First-principles data

L12 Ni3Fe (Pm-3m), -1.2% biaxial strain in the (001) plane / GGA-PBEsol / volume 10.5 Å³/atom; vs observed: unstrained Ni3Fe (Pm-3m): volume = 11.14 Å³/atom (diffraction)
TiCo₆Ge₆ (P6/mmm, no. 191), -1% (11-20) biaxial strain / GGA-PBE / volume 13.0 Å³/atom
LiPtCu (Imma, no. 74) / GGA-PBE / volume 15.2 Å³/atom
LuAlTa₂O₈ (P2, no. 3) / SevenNet-l3i5 (machine-learned potential) / volume 11.5 Å³/atom
InGa₃Se₂S₂ (P3m1, no. 156), uniaxial strain ∥ [1-100]: +3% / PBE+D3(BJ) / volume 24.6 Å³/atom
orthorhombic As, external pressure of 2 GPa / PBE+D3(BJ) / volume 20.6 Å³/atom; vs observed: As (Cmce) at ambient pressure: volume = 22.13 Å³/atom (diffraction)
InGaSe2 (R3m) / SevenNet-l3i5+D3(BJ) (machine-learned potential) / volume 26.9 Å³/atom
Al₂PSb (P-4m2, no. 115), uniaxial strain ∥ [100]: +1.2% / PBE+D3 / volume 24.9 Å³/atom